Computed values

compound  symmetry  system  lab value  method  result
Sn₂Hf₂S₇Te  No. 8  scandium substituting for hafnium (Sc_Hf), 1 in 4  -  r2SCAN meta-GGA  a 12.92 angstrom; cell parameter along the b axis 7.377 angstrom; lattice parameter c 7.397 angstrom; mean distance between the dopant and its 5 nearest neighbours 2.586 angstrom; per-atom volume change ΔV/V0 -0.235 %
Sn3GeSi2N8  Pm  -  -  DFT (PBEsol)  a 8.100 angstrom; cell parameter along the b axis 3.170 angstrom; lattice parameter c 8.328 angstrom
Ni₂FeMn  No. 123  cobalt substituting for manganese (Co_Mn), 12.5% Co  -  DFT (PBE)  a 3.624 angstrom; lattice parameter c 3.528 angstrom; mean distance between the dopant and its 12 nearest neighbours 2.503 angstrom; per-atom volume change ΔV/V0 1.504 %
ZnSnN2  R3m  Cu substituting for Zn, 1 in 7  -  DFT (PBEsol)  a 3.374 angstrom; lattice parameter c 16.41 angstrom; mean distance between the dopant and its 4 nearest neighbours 2.030 angstrom; per-atom volume change ΔV/V0 -0.389 %
filled skutterudite Os₄LaAs₁₂  -  -  a = 8.542 Å (single crystal, 295 K, single-crystal X-ray diffraction)  r2SCAN meta-GGA  a 8.576 angstrom
Al₄ZnPd  No. 166  indium substituting for zinc (In_Zn), 1 in 4  -  DFT (PBEsol)  a 4.204 angstrom; lattice parameter c 20.76 angstrom; mean distance between the dopant and its 8 nearest neighbours 2.755 angstrom; per-atom volume change ΔV/V0 3.164 %
hexagonal InGaO3  P63/mmc  Si substituting for In, 1 in 6  -  DFT-LDA  a 3.255 angstrom; lattice parameter c 11.94 angstrom; mean distance between the dopant and its 6 nearest neighbours 1.846 angstrom; per-atom volume change ΔV/V0 -2.719 %
Ca₃CTe  No. 221  -  -  DFT (PBE)  a 5.023 angstrom
Cd2SeTe  R3m  -  -  r2SCAN meta-GGA  a 4.490 angstrom; lattice parameter c 22.00 angstrom
InGaPAs  R3m  -  -  DFT (PBE)  a 4.135 angstrom; lattice parameter c 40.68 angstrom; ρ_calc 4.805 g/cm^3; mean nearest-neighbor separation 2.513 angstrom; min. internuclear distance 2.478 angstrom
InPd₂Sr₂  No. 2  tin substituting for indium (Sn_In), 1 in 6  -  r2SCAN meta-GGA  a 6.042 angstrom; cell parameter along the b axis 6.042 angstrom; lattice parameter c 8.359 angstrom; mean distance between the dopant and its 4 nearest neighbours 2.753 angstrom; per-atom volume change ΔV/V0 -0.050 %
ZrHf₂Se₆  No. 12  tellurium substituting for selenium (Te_Se) (next to 3 Hf), 1 in 36  -  PBE+D3(BJ)  a 13.79 angstrom; cell parameter along the b axis 3.731 angstrom; lattice parameter c 8.882 angstrom; mean distance between the dopant and its 3 nearest neighbours 2.866 angstrom; per-atom volume change ΔV/V0 0.699 %
Pd₂BaP₂  No. 123  -  a = 4.256, c = 5.647 Å (CeMg2Si2 type, powder)  DFT (PBE)  a 4.301 angstrom; lattice parameter c 5.689 angstrom
In₂Cu₂S₃Se  No. 5  bromine substituting for sulfur (Br_S) (site 1 of 2), 1 in 12  -  DFT (PBEsol)  a 12.60 angstrom; cell parameter along the b axis 5.594 angstrom; lattice parameter c 5.588 angstrom; mean distance between the dopant and its 4 nearest neighbours 2.746 angstrom; per-atom volume change ΔV/V0 2.592 %
TaIrTe4  Pmn21  -  a = 3.77, b = 12.421, c = 13.184 Å (single crystal, 113 K, single-crystal X-ray diffraction, on the paper's own axes)  PBE+D3(BJ)  a 3.762 angstrom; cell parameter along the b axis 12.45 angstrom; lattice parameter c 12.94 angstrom; ρ_calc 9.682 g/cm^3; mean nearest-neighbor separation 2.700 angstrom; average spacing between neighboring layers 6.470 angstrom
ZnCd₂MgTe₄  No. 82  bismuth substituting for tellurium (Bi_Te), 12.5% Bi  -  DFT (PBEsol)  a 6.304 angstrom; lattice parameter c 13.11 angstrom; mean distance between the dopant and its 4 nearest neighbours 2.799 angstrom; per-atom volume change ΔV/V0 0.689 %
SnZrBa₂O₆  No. 225  -  -  DFT (PBE)  a 8.417 angstrom; ρ_calc 6.466 g/cm^3; mean nearest-neighbor separation 2.277 angstrom; mean interatomic distance between barium and its 12 nearest neighbouring atoms 2.976 angstrom
Sb₃GaSe₄Te₂  -  chlorine substituting for selenium (Cl_Se) (site 3 of 4) in a sheet, 1 in 8  -  r2SCAN meta-GGA  a 4.129 angstrom; cell parameter along the b axis 7.193 angstrom; z_max − z_min of the atomic positions 7.031 angstrom; mean distance between the dopant and its 3 nearest neighbours 2.995 angstrom; relative variation of the area per atom 1.434 %
ordered Ge₁.₅Si₁.₅N₄  No. 6  -  -  DFT (PBEsol)  a 7.821 angstrom; cell parameter along the b axis 2.994 angstrom; lattice parameter c 7.828 angstrom
NbP  No. 43  sulfur substituting for phosphorus (S_P), under +0.75% of biaxial strain in the (110) plane, 25% S  -  DFT (PBEsol)  a 4.656 angstrom; cell parameter along the b axis 4.726 angstrom; lattice parameter c 11.39 angstrom; mean distance between the dopant and its 6 nearest neighbours 2.527 angstrom; per-atom volume change ΔV/V0 -0.429 %
ordered K₀.₂₅Na₀.₇₅I  No. 221  -  -  r2SCAN meta-GGA  a 6.642 angstrom
cubic BAs  No. 216  phosphorus substituting for arsenic (P_As), 1 in 27  -  r2SCAN meta-GGA  a 4.777 angstrom; mean distance between the dopant and its 4 nearest neighbours 1.995 angstrom; per-atom volume change ΔV/V0 -0.594 %
MoW₂Si₆  No. 21  vanadium substituting for molybdenum, 1 in 4  -  r2SCAN meta-GGA  a 4.584 angstrom; cell parameter along the b axis 7.950 angstrom; lattice parameter c 6.557 angstrom; mean distance between the dopant and its 10 nearest neighbours 2.576 angstrom; per-atom volume change ΔV/V0 -0.511 %
A15 Cr₃Si  -  -  a = 4.56 Å  DFT (PBEsol)  a 4.464 angstrom